Relaxed structures from a DFT study of Gd on C's site in Si2CN4 (Aea2)

They can include metastable forms and reference structures, such as a clean host or a free molecule. Learned potentials proposed many of the starting structures, and made any amorphous part.

A periodic cell (C11GdN48Si24, net moment 1 μB), relaxed in DD-RSH-CAM with forces of up to 0.13 eV/Å left:
84
Lattice="10.9346 0 0 5.4673 -6.963 -7.2743 5.4673 6.963 -7.2743" pbc="T T T"
C 16.407 -0.005 -14.355
Gd 10.846 -0.024 -12.613
C 13.673 0.008 -11.955
N 13.221 1.128 -12.012
N 19.489 -1.153 -11.947
N 13.975 -1.135 -11.877
C 19.086 -0.017 -11.914
N 18.865 1.149 -11.872
Si 7.673 -4.128 -9.69
Si 13.174 -4.147 -9.698
Si 10.431 -2.859 -9.715
Si 15.877 -2.804 -9.706
Si 16.91 2.838 -9.683
Si 11.444 2.86 -9.707
Si 14.203 4.138 -9.683
Si 8.696 4.157 -9.685
N 10.797 -1.182 -9.611
N 11.081 1.188 -9.572
N 16.2 -1.159 -9.535
C 10.941 0.003 -9.544
C 16.39 0.017 -9.534
N 16.579 1.19 -9.511
N 8.935 -3.205 -8.95
N 11.666 -3.761 -8.933
N 17.13 -3.684 -8.942
N 14.381 -3.185 -8.936
N 7.487 3.196 -8.937
N 12.941 3.207 -8.949
N 15.684 3.746 -8.925
N 10.208 3.766 -8.936
Si 11.484 -4.156 -7.269
Si 5.947 -4.006 -7.265
Si 8.764 -2.81 -7.285
Si 14.178 -2.782 -7.275
Si 7.676 2.785 -7.276
Si 13.118 2.817 -7.282
Si 10.387 4.147 -7.269
Si 15.938 4.124 -7.225
N 11.122 -5.79 -7.05
N 8.472 -1.169 -7.094
N 13.629 -1.198 -7.11
C 8.336 0.013 -7.125
C 13.533 -0.012 -7.123
N 8.23 1.196 -7.127
N 13.405 1.169 -7.105
N 10.757 5.781 -7.058
N 5.222 -5.444 -6.874
N 5.533 5.586 -6.779
N 12.991 -3.79 -6.51
N 7.502 -3.689 -6.528
N 10.254 -3.213 -6.513
N 15.711 -2.939 -6.511
N 6.149 2.944 -6.536
N 11.614 3.199 -6.518
N 14.366 3.691 -6.522
N 8.877 3.787 -6.516
Si 7.631 -4.109 -4.88
Si 8.754 4.14 -4.854
Si 14.23 4.092 -4.883
Si 13.11 -4.129 -4.842
Si 10.384 -2.821 -4.845
Si 4.897 -2.744 -4.822
Si 6.034 2.768 -4.85
Si 11.476 2.808 -4.85
N 10.666 -1.17 -4.628
C 10.924 -0.005 -4.643
N 11.181 1.16 -4.626
C 5.473 0.01 -4.455
N 5.18 -1.144 -4.412
N 5.765 1.16 -4.424
N 6.133 -3.734 -4.107
N 11.622 -3.745 -4.085
N 8.893 -3.259 -4.082
N 3.414 -3.226 -4.077
N 12.972 3.23 -4.087
N 7.512 3.251 -4.084
N 4.789 3.724 -4.103
N 10.243 3.747 -4.095
C 8.223 -0.001 -2.252
N 2.884 -1.168 -2.217
N 8.36 -1.185 -2.247
C 2.695 0.009 -2.219
N 2.52 1.19 -2.193
N 8.062 1.182 -2.241

A periodic cell (C11GdN48Si24, charge -1), relaxed in DD-RSH-CAM with forces of up to 0.12 eV/Å left:
84
Lattice="10.9346 0 0 5.4673 -6.963 -7.2743 5.4673 6.963 -7.2743" pbc="T T T"
C 16.368 0.021 -14.336
N 13.767 -1.156 -11.989
N 19.287 -1.19 -11.88
C 19.125 -0.01 -11.926
N 18.944 1.169 -11.913
C 13.658 0.011 -11.591
N 13.46 1.148 -11.395
Si 14.126 4.047 -9.75
Si 13.111 -4.209 -9.692
Si 7.675 -4.053 -9.668
Si 15.844 -2.863 -9.659
Si 10.421 -2.802 -9.74
N 10.908 -1.183 -9.666
Si 11.396 2.829 -9.71
Si 16.861 2.788 -9.685
Si 8.659 4.144 -9.669
C 10.93 0.009 -9.587
N 16.132 -1.209 -9.465
C 16.39 -0.043 -9.482
N 16.653 1.116 -9.467
N 10.961 1.197 -9.483
N 15.598 3.659 -8.95
N 11.61 -3.777 -8.942
N 17.113 -3.745 -8.88
N 14.341 -3.261 -8.932
N 8.908 -3.097 -8.942
N 7.426 3.223 -8.921
N 12.879 3.179 -8.923
N 10.163 3.779 -8.918
N 9.083 -0.834 -7.391
Si 11.442 -4.119 -7.268
Si 14.171 -2.84 -7.273
Si 8.834 -2.513 -7.294
Si 13.064 2.8 -7.266
Si 10.344 4.158 -7.255
Si 15.824 4.193 -7.282
C 8.562 0.216 -7.188
Si 7.596 2.852 -7.25
Si 6.217 -3.799 -7.133
N 13.771 -1.2 -7.128
C 13.56 -0.028 -7.101
N 5.346 5.735 -7.089
N 10.662 5.813 -7.051
N 11.091 -5.769 -7.032
N 13.339 1.143 -7.037
N 8.081 1.279 -6.954
Gd 7.157 6.589 -6.882
N 12.944 -3.774 -6.503
N 10.234 -3.178 -6.514
N 15.654 -3.155 -6.489
N 6.087 3.098 -6.518
N 11.55 3.196 -6.489
N 14.295 3.714 -6.513
N 8.797 3.885 -6.512
N 7.461 -2.85 -6.416
N 6.793 -5.168 -6.33
Si 7.498 -4.153 -5.044
Si 5.963 2.791 -4.853
Si 14.169 4.136 -4.87
Si 13.09 -4.163 -4.835
Si 10.328 -2.874 -4.824
Si 4.855 -2.786 -4.816
Si 11.426 2.788 -4.82
Si 8.689 4.158 -4.801
N 10.681 -1.211 -4.582
N 5.047 -1.128 -4.557
C 5.377 0.014 -4.571
C 10.891 -0.039 -4.61
N 11.111 1.139 -4.592
N 5.678 1.164 -4.518
N 11.582 -3.81 -4.084
N 6.097 -3.675 -4.059
N 8.838 -3.318 -4.13
N 3.341 -3.175 -4.059
N 7.467 3.195 -4.077
N 12.928 3.21 -4.069
N 4.724 3.718 -4.101
N 10.193 3.732 -4.061
N 8.303 -1.248 -2.302
C 8.149 -0.071 -2.27
C 2.736 0.042 -2.228
N 7.977 1.116 -2.215
N 2.598 1.221 -2.219
N 2.812 -1.151 -2.035

A periodic cell (C11GdN48Si24, charge +3), relaxed in HSE06 with forces of up to 0.33 eV/Å left:
84
Lattice="10.9346 0 0 5.4673 -6.963 -7.2743 5.4673 6.963 -7.2743" pbc="T T T"
C 16.424 -0.033 -14.303
N 10.907 0.068 -13.948
C 13.67 0.008 -11.891
N 13.512 1.195 -11.916
N 13.832 -1.177 -11.825
N 19.253 -1.175 -11.777
C 19.109 0.017 -11.834
N 18.962 1.205 -11.844
Si 7.665 -4.172 -9.701
Si 13.119 -4.081 -9.7
Si 10.395 -2.834 -9.678
Si 15.832 -2.722 -9.708
Si 11.473 2.766 -9.681
Si 16.926 2.844 -9.694
Si 8.77 4.093 -9.683
Si 14.178 4.113 -9.705
C 10.949 -0.045 -9.418
C 16.422 0.033 -9.418
N 11.168 1.133 -9.431
N 16.515 1.225 -9.434
N 10.734 -1.224 -9.345
N 16.337 -1.17 -9.343
N 17.003 -3.86 -8.97
N 15.716 3.87 -8.955
N 11.607 -3.836 -8.946
N 8.873 -3.261 -8.932
N 14.343 -3.134 -8.934
N 7.491 3.232 -8.932
N 12.981 3.19 -8.924
N 10.254 3.724 -8.927
N 16.19 6.115 -7.41
Si 11.456 -4.18 -7.261
Si 5.997 -4.001 -7.253
Si 8.733 -2.804 -7.276
Si 14.154 -2.774 -7.253
Si 7.661 2.838 -7.261
Si 10.417 4.117 -7.26
Si 15.849 4.179 -7.275
Si 13.157 2.836 -7.244
N 8.343 -1.182 -7.054
C 8.13 0.003 -7.062
N 11.106 -5.805 -6.997
N 13.852 -1.147 -6.972
C 13.733 0.047 -6.994
N 7.911 1.183 -7.018
N 13.619 1.242 -6.952
N 10.815 5.739 -7.029
N 7.494 -3.78 -6.52
N 12.964 -3.774 -6.518
N 10.231 -3.194 -6.526
N 15.671 -3.205 -6.492
N 11.625 3.133 -6.498
N 6.162 3.32 -6.504
N 8.9 3.77 -6.51
N 14.345 3.898 -6.517
Si 10.39 -2.851 -4.863
Si 7.655 -4.155 -4.833
Si 13.134 -4.137 -4.84
Si 4.939 -2.801 -4.808
Si 5.982 2.849 -4.843
Si 11.458 2.844 -4.827
Si 8.72 4.169 -4.849
Si 14.188 4.189 -4.812
C 5.473 0.018 -4.67
N 5.631 1.207 -4.664
N 5.321 -1.173 -4.623
N 10.747 -1.163 -4.643
C 10.898 0.016 -4.636
N 11.019 1.209 -4.374
N 6.152 -3.79 -4.078
N 11.622 -3.747 -4.086
N 3.418 -3.165 -4.085
N 8.876 -3.166 -4.1
N 7.504 3.192 -4.096
N 12.987 3.153 -4.087
N 4.763 3.796 -4.081
N 10.239 3.813 -4.086
N 3.048 -1.163 -2.151
N 8.377 -1.147 -2.201
C 2.697 -0.039 -2.159
C 8.146 0.023 -2.227
N 8.246 1.243 -2.164
N 2.171 1.08 -2.104
Gd 10.701 0.687 -1.905

A periodic cell (C11GdN48Si24, charge +1, net moment 2 μB), relaxed in HSE06 with forces of up to 0.31 eV/Å left:
84
Lattice="10.9346 0 0 5.4673 -6.963 -7.2743 5.4673 6.963 -7.2743" pbc="T T T"
C 16.41 -0.006 -14.324
Gd 10.864 0.093 -12.428
N 13.163 1.109 -11.981
N 13.984 -1.146 -11.859
N 19.542 -1.131 -11.934
C 13.673 -0.001 -11.933
C 19.1 0.001 -11.899
N 18.903 1.177 -11.846
Si 13.17 -4.151 -9.712
Si 7.671 -4.127 -9.703
Si 10.422 -2.868 -9.713
Si 15.884 -2.812 -9.712
Si 16.906 2.836 -9.7
Si 11.438 2.861 -9.714
Si 14.184 4.134 -9.707
Si 8.697 4.163 -9.702
N 10.835 -1.201 -9.575
N 11.024 1.19 -9.613
N 16.25 -1.175 -9.517
C 10.933 -0.006 -9.518
C 16.387 0.015 -9.512
N 16.522 1.206 -9.477
N 11.648 -3.797 -8.958
N 17.107 -3.743 -8.952
N 8.91 -3.167 -8.968
N 14.368 -3.167 -8.96
N 7.492 3.182 -8.96
N 12.953 3.163 -8.97
N 10.216 3.789 -8.955
N 15.691 3.794 -8.95
Si 11.466 -4.157 -7.282
Si 5.948 -4.058 -7.273
Si 8.742 -2.806 -7.294
Si 14.164 -2.788 -7.294
Si 7.689 2.802 -7.295
Si 13.121 2.81 -7.292
Si 10.402 4.146 -7.281
Si 15.902 4.115 -7.261
N 13.633 -1.203 -7.07
C 8.269 0.01 -7.078
C 13.581 -0.006 -7.081
N 8.185 1.205 -7.074
N 13.505 1.189 -7.05
N 11.081 -5.779 -7.006
N 8.375 -1.182 -7.042
N 10.806 5.767 -7.026
N 5.26 -5.525 -6.816
N 5.587 5.596 -6.731
N 7.505 -3.747 -6.555
N 14.345 3.764 -6.552
N 12.988 -3.815 -6.534
N 10.25 -3.18 -6.54
N 15.702 -2.993 -6.541
N 6.158 3.053 -6.542
N 11.61 3.163 -6.535
N 8.876 3.814 -6.537
Si 7.619 -4.119 -4.893
Si 13.098 -4.107 -4.856
Si 10.372 -2.818 -4.863
Si 6.038 2.785 -4.855
Si 11.483 2.795 -4.859
Si 8.776 4.126 -4.863
Si 14.229 4.11 -4.886
Si 4.892 -2.756 -4.849
N 10.647 -1.179 -4.584
C 10.923 -0.012 -4.609
N 11.197 1.155 -4.589
N 5.2 -1.155 -4.455
C 5.477 0.008 -4.506
N 5.758 1.17 -4.486
N 6.107 -3.768 -4.127
N 11.599 -3.764 -4.106
N 8.878 -3.268 -4.103
N 3.402 -3.201 -4.1
N 7.519 3.25 -4.102
N 12.982 3.234 -4.106
N 4.804 3.758 -4.121
N 10.263 3.753 -4.108
N 2.86 -1.174 -2.196
N 8.315 -1.203 -2.222
C 2.71 0.016 -2.211
C 8.21 -0.007 -2.246
N 2.572 1.207 -2.186
N 8.088 1.186 -2.235

A periodic cell (C11GdN48Si24, charge +1), relaxed in HSE06:
84
Lattice="10.9346 0 0 5.4673 -6.963 -7.2743 5.4673 6.963 -7.2743" pbc="T T T"
C 16.408 -0.006 -14.322
Gd 10.87 0.081 -12.435
N 13.172 1.102 -11.98
N 13.985 -1.154 -11.855
N 19.537 -1.127 -11.931
C 13.677 -0.009 -11.931
C 19.099 0.006 -11.897
N 18.9 1.181 -11.842
Si 7.672 -4.131 -9.703
Si 13.165 -4.148 -9.706
Si 10.422 -2.864 -9.711
Si 15.881 -2.813 -9.712
Si 16.908 2.836 -9.7
Si 11.439 2.857 -9.719
Si 14.183 4.137 -9.709
Si 8.701 4.161 -9.701
N 10.836 -1.202 -9.56
N 11.023 1.19 -9.603
N 16.246 -1.176 -9.507
C 10.932 -0.006 -9.508
C 16.387 0.015 -9.503
N 16.526 1.205 -9.469
N 11.642 -3.797 -8.952
N 17.104 -3.753 -8.957
N 8.907 -3.166 -8.968
N 14.366 -3.166 -8.958
N 7.494 3.182 -8.958
N 12.953 3.164 -8.972
N 10.22 3.784 -8.954
N 15.694 3.802 -8.953
Si 11.463 -4.157 -7.276
Si 5.941 -4.088 -7.282
Si 8.733 -2.811 -7.292
Si 14.171 -2.787 -7.29
Si 7.682 2.803 -7.291
Si 13.13 2.816 -7.294
Si 10.404 4.147 -7.281
Si 15.909 4.138 -7.27
N 13.663 -1.194 -7.061
C 8.251 0.006 -7.072
C 13.601 0.003 -7.073
N 8.157 1.2 -7.065
N 11.079 -5.778 -7.004
N 8.365 -1.187 -7.039
N 13.517 1.197 -7.044
N 10.805 5.767 -7.024
N 5.214 -5.545 -6.831
N 5.641 5.612 -6.767
N 7.498 -3.765 -6.559
N 14.351 3.782 -6.557
N 12.983 -3.799 -6.532
N 10.244 -3.179 -6.539
N 15.709 -3.013 -6.539
N 6.151 3.067 -6.54
N 11.615 3.164 -6.539
N 8.883 3.802 -6.536
Si 7.622 -4.127 -4.895
Si 13.098 -4.106 -4.856
Si 4.894 -2.756 -4.85
Si 10.37 -2.818 -4.862
Si 6.033 2.793 -4.855
Si 11.487 2.797 -4.862
Si 8.774 4.119 -4.863
Si 14.225 4.116 -4.888
N 10.651 -1.178 -4.589
C 10.923 -0.01 -4.614
N 11.193 1.159 -4.594
N 5.21 -1.154 -4.467
C 5.475 0.013 -4.516
N 5.742 1.179 -4.495
N 6.111 -3.769 -4.132
N 11.601 -3.761 -4.105
N 8.872 -3.263 -4.105
N 3.403 -3.2 -4.099
N 7.518 3.242 -4.098
N 12.987 3.23 -4.107
N 4.801 3.771 -4.122
N 10.262 3.75 -4.108
N 2.871 -1.175 -2.197
N 8.312 -1.202 -2.221
C 2.717 0.014 -2.211
C 8.202 -0.006 -2.246
N 2.576 1.205 -2.185
N 8.076 1.185 -2.237

A periodic cell (C11GdN48Si24, charge -1), relaxed in HSE06:
84
Lattice="10.9346 0 0 5.4673 -6.963 -7.2743 5.4673 6.963 -7.2743" pbc="T T T"
C 10.966 -0.047 -14.364
C 16.334 0.078 -14.392
N 19.01 1.175 -11.958
N 13.801 -1.203 -11.851
C 13.643 -0.018 -11.889
N 13.44 1.166 -11.878
Gd 9.927 0.405 -11.76
N 11.511 3.034 -11.377
N 9.585 -1.755 -11.195
Si 10.239 -2.789 -9.894
Si 7.592 -4.159 -9.689
Si 13.055 -4.083 -9.683
Si 15.82 -2.805 -9.694
Si 11.417 2.784 -9.654
Si 16.895 2.82 -9.73
Si 8.689 4.166 -9.72
Si 14.152 4.178 -9.679
N 11.013 1.132 -9.55
N 16.251 -1.188 -9.472
C 16.401 0.003 -9.48
N 16.535 1.193 -9.42
C 10.904 -0.033 -9.129
N 11.56 -3.648 -8.992
N 7.454 3.234 -8.964
N 16.999 -3.812 -8.929
N 8.824 -3.26 -8.923
N 14.301 -3.128 -8.947
N 10.711 -1.176 -8.902
N 12.93 3.209 -8.927
N 10.198 3.766 -8.945
N 15.661 3.762 -8.938
Si 5.924 -4.148 -7.258
Si 11.383 -4.037 -7.333
Si 8.653 -2.82 -7.291
Si 14.123 -2.784 -7.264
Si 7.683 2.799 -7.323
Si 15.88 4.054 -7.259
Si 10.37 4.21 -7.283
N 8.216 1.192 -7.239
Si 13.113 2.88 -7.238
N 10.992 -5.697 -7.148
C 8.195 -0.007 -7.148
N 5.404 5.727 -7.096
N 10.721 5.844 -7.058
N 8.182 -1.201 -7.025
N 13.908 -1.116 -7.006
C 13.669 0.056 -7.023
N 13.439 1.236 -6.999
N 5.535 -5.809 -6.875
N 7.433 -3.797 -6.507
N 12.869 -3.683 -6.539
N 15.632 -3.21 -6.507
N 10.147 -3.147 -6.508
N 6.158 3.068 -6.531
N 11.596 3.255 -6.522
N 8.858 3.801 -6.533
N 14.369 3.803 -6.47
N 6.365 0.813 -4.963
Si 13.082 -4.241 -4.874
Si 6.083 2.497 -4.873
Si 11.44 2.857 -4.855
Si 8.696 4.119 -4.852
Si 7.609 -4.156 -4.838
Si 4.85 -2.864 -4.826
Si 10.332 -2.797 -4.843
C 5.836 -0.237 -4.735
N 11.051 1.212 -4.684
Si 14.435 3.84 -4.717
N 10.643 -1.15 -4.567
C 10.85 0.031 -4.648
N 5.351 -1.301 -4.468
N 11.547 -3.756 -4.111
N 8.799 -3.166 -4.081
N 3.328 -3.117 -4.113
N 7.491 3.167 -4.104
N 12.923 3.209 -4.083
N 10.205 3.787 -4.094
N 4.705 2.835 -3.996
C 2.652 -0.009 -2.164
C 8.153 0.045 -2.157
N 2.334 1.143 -2.165
N 2.941 -1.17 -2.093
N 8.351 -1.145 -2.133
N 7.964 1.228 -2.127

A periodic cell (C11GdN48Si24, charge +3), relaxed in DD-RSH-CAM with forces of up to 0.22 eV/Å left:
84
Lattice="10.9346 0 0 5.4673 -6.963 -7.2743 5.4673 6.963 -7.2743" pbc="T T T"
C 16.416 -0.021 -14.322
N 10.895 -0.064 -14.088
N 13.461 1.199 -11.979
N 19.295 -1.173 -11.852
N 13.854 -1.149 -11.877
C 13.652 0.022 -11.945
C 19.124 0.005 -11.873
N 18.945 1.183 -11.855
Si 7.683 -4.162 -9.677
Si 13.125 -4.098 -9.692
Si 10.411 -2.822 -9.683
Si 15.815 -2.742 -9.712
Si 11.449 2.786 -9.672
Si 16.93 2.808 -9.682
Si 8.742 4.097 -9.664
Si 14.178 4.088 -9.686
C 10.934 -0.023 -9.462
N 11.144 1.149 -9.459
N 16.603 1.168 -9.454
N 10.725 -1.198 -9.411
N 16.302 -1.194 -9.354
C 16.445 -0.004 -9.434
N 11.63 -3.796 -8.925
N 17.03 -3.812 -8.921
N 8.903 -3.256 -8.91
N 14.356 -3.174 -8.913
N 7.474 3.237 -8.909
N 12.946 3.211 -8.909
N 10.228 3.737 -8.908
N 15.681 3.744 -8.936
N 16.161 5.938 -7.511
Si 11.481 -4.178 -7.252
Si 6.077 -3.615 -7.254
Si 8.812 -2.762 -7.266
Si 14.134 -2.764 -7.252
Si 15.846 4.12 -7.27
Si 7.66 2.84 -7.245
Si 13.127 2.835 -7.237
Si 10.399 4.137 -7.243
N 8.422 -1.148 -7.074
C 8.203 0.028 -7.082
N 11.142 -5.806 -7.038
N 13.817 -1.145 -7.029
C 13.655 0.036 -7.034
N 7.975 1.194 -7.044
N 13.489 1.212 -6.985
N 10.759 5.768 -7.035
N 12.98 -3.773 -6.493
N 7.526 -3.66 -6.484
N 10.268 -3.2 -6.495
N 15.666 -3.124 -6.46
N 11.616 3.175 -6.475
N 6.16 3.262 -6.485
N 8.889 3.777 -6.497
N 14.351 3.815 -6.494
Si 13.137 -4.158 -4.821
Si 7.652 -4.136 -4.814
Si 10.405 -2.852 -4.83
Si 4.921 -2.774 -4.753
Si 5.986 2.843 -4.823
Si 11.451 2.845 -4.815
Si 8.709 4.181 -4.843
Si 14.187 4.171 -4.813
N 10.744 -1.161 -4.613
N 5.271 -1.149 -4.574
C 5.469 0.028 -4.615
C 10.912 0.012 -4.626
N 5.675 1.199 -4.602
N 11.054 1.197 -4.398
N 6.155 -3.751 -4.062
N 11.632 -3.756 -4.065
N 3.416 -3.192 -4.057
N 8.894 -3.194 -4.077
N 7.494 3.225 -4.073
N 12.964 3.184 -4.052
N 4.751 3.766 -4.067
N 10.217 3.791 -4.072
C 8.157 0.003 -2.254
N 2.976 -1.163 -2.187
N 8.428 -1.152 -2.231
C 2.681 -0.03 -2.172
N 8.22 1.216 -2.185
N 2.193 1.095 -2.1
Gd 10.695 0.557 -1.857

A periodic cell (C11GdN48Si24, charge +1, net moment 2 μB), relaxed in DD-RSH-CAM:
84
Lattice="10.9346 0 0 5.4673 -6.963 -7.2743 5.4673 6.963 -7.2743" pbc="T T T"
C 16.402 -0.001 -14.346
Gd 10.888 0.056 -12.457
N 19.526 -1.139 -11.969
C 13.667 0.002 -11.95
N 13.203 1.122 -12
N 13.922 -1.151 -11.886
C 19.114 -0.004 -11.934
N 18.937 1.169 -11.89
Si 13.164 -4.155 -9.691
Si 7.667 -4.126 -9.688
Si 10.423 -2.864 -9.71
Si 15.872 -2.805 -9.7
Si 16.92 2.826 -9.693
Si 11.437 2.866 -9.711
Si 14.19 4.135 -9.692
Si 8.699 4.17 -9.69
N 10.795 -1.183 -9.621
N 11.062 1.186 -9.615
N 16.182 -1.159 -9.521
C 10.93 0.001 -9.539
C 16.391 0.012 -9.521
N 16.599 1.184 -9.498
N 8.924 -3.193 -8.952
N 12.936 3.2 -8.954
N 11.654 -3.766 -8.934
N 17.119 -3.696 -8.937
N 14.375 -3.193 -8.938
N 7.485 3.212 -8.938
N 15.677 3.732 -8.931
N 10.208 3.769 -8.937
Si 11.472 -4.154 -7.268
Si 5.962 -4.016 -7.261
Si 8.76 -2.8 -7.286
Si 14.17 -2.785 -7.281
Si 7.685 2.799 -7.283
Si 13.099 2.808 -7.288
Si 10.389 4.154 -7.27
Si 15.893 4.05 -7.25
N 8.454 -1.162 -7.09
N 13.672 -1.19 -7.098
C 8.299 0.017 -7.113
C 13.555 -0.007 -7.113
N 8.167 1.198 -7.106
N 13.412 1.173 -7.098
N 11.123 -5.788 -7.038
N 10.748 5.786 -7.046
N 5.325 -5.501 -6.821
N 5.55 5.547 -6.771
N 12.981 -3.783 -6.514
N 7.505 -3.692 -6.529
N 10.248 -3.203 -6.517
N 15.694 -3.003 -6.516
N 6.165 3.034 -6.516
N 11.609 3.2 -6.516
N 14.349 3.702 -6.528
N 8.88 3.789 -6.515
Si 7.634 -4.102 -4.881
Si 14.217 4.094 -4.877
Si 13.109 -4.111 -4.847
Si 4.893 -2.752 -4.833
Si 10.386 -2.816 -4.849
Si 6.032 2.774 -4.835
Si 11.469 2.806 -4.848
Si 8.757 4.12 -4.848
N 10.681 -1.172 -4.616
C 10.925 -0.005 -4.635
N 11.167 1.163 -4.619
N 5.206 -1.151 -4.464
C 5.472 0.007 -4.505
N 5.739 1.164 -4.481
N 11.617 -3.756 -4.091
N 6.124 -3.749 -4.117
N 8.891 -3.256 -4.085
N 3.411 -3.212 -4.08
N 7.512 3.238 -4.079
N 12.967 3.235 -4.087
N 4.79 3.747 -4.111
N 10.243 3.753 -4.091
N 2.895 -1.158 -2.216
N 8.381 -1.189 -2.215
C 2.701 0.018 -2.218
C 8.218 -0.007 -2.238
N 2.517 1.197 -2.186
N 8.042 1.172 -2.23

A periodic cell (C11GdN48Si24, charge +1), relaxed in DD-RSH-CAM with forces of up to 0.22 eV/Å left:
84
Lattice="10.9346 0 0 5.4673 -6.963 -7.2743 5.4673 6.963 -7.2743" pbc="T T T"
C 16.402 0.001 -14.346
Gd 10.891 0.048 -12.462
N 19.52 -1.139 -11.969
C 13.669 0.001 -11.95
N 13.209 1.122 -12
N 13.922 -1.153 -11.886
C 19.11 -0.004 -11.933
N 18.932 1.169 -11.887
Si 13.162 -4.155 -9.692
Si 7.667 -4.127 -9.688
Si 10.421 -2.861 -9.709
Si 15.868 -2.807 -9.699
Si 16.922 2.825 -9.692
Si 11.437 2.864 -9.71
Si 14.189 4.136 -9.692
Si 8.7 4.17 -9.689
N 10.796 -1.183 -9.615
N 11.061 1.186 -9.613
N 16.179 -1.16 -9.519
C 10.93 0.001 -9.536
C 16.391 0.011 -9.519
N 16.602 1.182 -9.496
N 8.923 -3.193 -8.951
N 12.936 3.199 -8.954
N 11.651 -3.767 -8.935
N 17.115 -3.704 -8.939
N 14.372 -3.196 -8.937
N 7.487 3.211 -8.938
N 15.682 3.741 -8.936
N 10.209 3.77 -8.937
Si 11.471 -4.153 -7.267
Si 5.954 -4.025 -7.265
Si 8.753 -2.802 -7.284
Si 14.171 -2.787 -7.28
Si 7.685 2.802 -7.281
Si 13.105 2.81 -7.286
Si 15.9 4.061 -7.256
Si 10.392 4.155 -7.269
N 8.453 -1.162 -7.089
N 13.681 -1.19 -7.096
C 8.294 0.016 -7.111
C 13.56 -0.007 -7.112
N 8.157 1.197 -7.103
N 13.413 1.172 -7.097
N 11.122 -5.786 -7.038
N 10.748 5.788 -7.046
N 5.273 -5.5 -6.83
N 5.611 5.543 -6.785
N 12.98 -3.781 -6.514
N 7.499 -3.701 -6.529
N 10.244 -3.204 -6.516
N 15.696 -3.005 -6.514
N 6.163 3.037 -6.515
N 11.614 3.202 -6.517
N 14.354 3.712 -6.529
N 8.883 3.787 -6.516
Si 7.634 -4.103 -4.879
Si 14.217 4.096 -4.876
Si 13.111 -4.111 -4.847
Si 4.895 -2.753 -4.833
Si 10.388 -2.816 -4.849
Si 6.029 2.776 -4.836
Si 11.47 2.807 -4.85
Si 8.756 4.12 -4.85
N 10.684 -1.172 -4.616
C 10.925 -0.004 -4.636
N 11.165 1.164 -4.62
N 5.211 -1.151 -4.466
C 5.47 0.008 -4.506
N 5.732 1.167 -4.481
N 6.124 -3.751 -4.115
N 11.618 -3.757 -4.089
N 8.891 -3.253 -4.086
N 3.412 -3.211 -4.08
N 7.51 3.236 -4.08
N 12.967 3.236 -4.086
N 4.791 3.751 -4.11
N 10.243 3.754 -4.091
N 2.898 -1.157 -2.216
N 8.383 -1.189 -2.212
C 2.703 0.019 -2.218
C 8.216 -0.007 -2.237
N 2.518 1.197 -2.186
N 8.037 1.171 -2.231

A periodic cell (C11GdN48Si24, charge -1), relaxed in DD-RSH-CAM:
84
Lattice="10.9346 0 0 5.4673 -6.963 -7.2743 5.4673 6.963 -7.2743" pbc="T T T"
C 10.937 -0.043 -14.352
C 16.351 0.072 -14.395
N 13.825 -1.192 -11.883
C 13.635 -0.019 -11.912
N 13.396 1.152 -11.9
N 19.012 1.223 -11.941
Gd 9.892 0.37 -11.735
N 9.528 -1.796 -11.181
Si 10.232 -2.809 -9.895
Si 7.587 -4.175 -9.667
Si 13.058 -4.091 -9.676
Si 15.82 -2.8 -9.683
Si 16.906 2.828 -9.72
Si 8.697 4.174 -9.704
Si 14.162 4.175 -9.671
N 11.031 1.155 -9.562
Si 11.422 2.804 -9.648
N 16.209 -1.168 -9.485
C 16.391 0.011 -9.501
N 16.553 1.191 -9.457
C 10.927 -0.014 -9.169
N 11.569 -3.647 -8.978
N 10.732 -1.153 -8.976
N 17.008 -3.785 -8.909
N 8.831 -3.287 -8.911
N 14.311 -3.155 -8.933
N 7.46 3.244 -8.949
N 12.928 3.232 -8.911
N 10.199 3.769 -8.928
N 15.664 3.752 -8.918
Si 11.392 -4.045 -7.322
Si 8.659 -2.831 -7.287
Si 14.127 -2.787 -7.259
Si 7.689 2.802 -7.313
Si 10.379 4.209 -7.269
N 11.038 -5.714 -7.152
Si 5.923 -4.144 -7.246
C 8.198 -0.009 -7.163
N 8.172 1.182 -7.24
Si 13.11 2.864 -7.233
Si 15.876 4.052 -7.243
N 8.231 -1.198 -7.061
C 13.657 0.044 -7.058
N 5.329 5.741 -7.066
N 10.71 5.848 -7.064
N 13.921 -1.115 -7.041
N 13.398 1.21 -7.042
N 5.548 -5.813 -6.888
N 7.426 -3.778 -6.492
N 12.866 -3.659 -6.524
N 10.143 -3.178 -6.498
N 15.625 -3.225 -6.494
N 6.177 3.099 -6.514
N 11.607 3.263 -6.504
N 14.379 3.748 -6.455
N 8.877 3.78 -6.517
N 6.347 0.833 -4.965
Si 13.091 -4.199 -4.858
Si 6.099 2.512 -4.867
Si 7.611 -4.156 -4.83
Si 4.86 -2.853 -4.822
Si 10.334 -2.801 -4.841
C 5.827 -0.216 -4.764
Si 11.437 2.84 -4.845
Si 8.707 4.12 -4.843
C 10.826 0.027 -4.676
N 11.034 1.2 -4.701
Si 14.421 3.798 -4.707
N 10.608 -1.144 -4.614
N 5.349 -1.281 -4.531
N 6.063 -3.887 -4.085
N 11.566 -3.713 -4.089
N 8.818 -3.195 -4.065
N 3.348 -3.099 -4.093
N 7.498 3.181 -4.091
N 12.922 3.156 -4.066
N 10.211 3.778 -4.078
N 4.729 2.851 -3.989
N 8.377 -1.14 -2.167
C 8.158 0.039 -2.184
N 7.948 1.21 -2.157
N 2.943 -1.162 -2.097
C 2.643 -0.012 -2.148
N 2.314 1.13 -2.131
